DFT results

A neutral N-site vacancy (next to 6 Sc) in InN3Sc2 (P-3m1) (+3% biaxial strain in the (0001) plane (cubic {111}), 24-atom supercell, referenced to the pure elements) was studied in MACE-MPA-0 (machine-learned potential), where its E_form equals 4.03 eV.

Substitutional C on the N site (site 5 of 8) in ordered Si2.5Ge0.5N4 (Pm) (1 of 16 replaced) was studied in HSE06@PBE, where its computed largest energy gap near the Fermi level equals 3.035 eV, its computed energy of the lowest unoccupied state relative to the highest occupied state equals 1.875 eV, its total spin moment per cell equals 1 μB and its largest local magnetic moment (spin contribution) equals 0.225 μB.

Within DFT-PBE, substitutional Zn on the Ga site (site 2 of 3) in Ga3N8Nb3 (Pm) (1 of 6 replaced) (remark: doubtful) is found to have a total spin moment per cell of 0.906 μB.

A neutral Y-site vacancy in AlB2-type B2Y (P6/mmm) (24-atom host supercell, Y-rich regime) was studied in DFT-PBEsol, where its E_form equals 5.09 eV.

Within HSE06@PBE, the β-Ga2O3(1 0 0) surface (C2/m) (11.9 Å thin film) is found to have an electron affinity of 4.42 eV. Experimentally, it has an electron affinity of 4 eV (single crystal, (100) face, photoemission spectroscopy).

Within DFT-PBEsol, a (110) thin film of Al2Pt (t ≈ 8 Å, outermost Al atoms replaced with Ni) is found to have a WF of 5.03 eV.

Within DFT-PBEsol, Tl3AsSeS2 (Cm) is found to have a CBM effective mass of 0.24 m_e.

Within PET-OMat-S (machine-learned potential), Cd4Mg4Se3Te5 (Pm) is found to have a Voigt–Reuss–Hill shear modulus of 13.52 GPa, a Hill Young's modulus EH of 36.21 GPa, a maximum zone-centre phonon frequency ω_max of the modelled cell of 273.9 cm-1, a ν_VRH of 0.340, a longitudinal sound speed in the polycrystalline material of 3.508 km s⁻¹ and a polycrystalline shear wave velocity of 1.729 km s⁻¹.

Substitutional Ir in fcc Pd (1 of 27 replaced) was studied in DFT-PBE (remark: doubtful: the average over energy may be far from the value at the Fermi level itself, and can even change the other way), where its near-Fermi-level density of states (DOS, window half-width ≈ 0.4 eV) equals 1.563 states/eV per atom.

Within Tersoff (force field), Ge (C2/m) is found to have an average volume per atom of 24.0 Å³/atom. Measurements on Ge (Fd-3m) find a volume of 22.63 Å³/atom (298 K, diffraction).

Within SevenNet-0 (machine-learned potential), substitutional N on the O site in IrO2 (P4_2/mnm) (1 of 16 replaced) is found to have a substitution energy E_sub of 2.99 eV.

AlGa2InO6 (R3) was studied in DFT-PBEsol, where its formation energy per atom equals -2.11 eV atom⁻¹.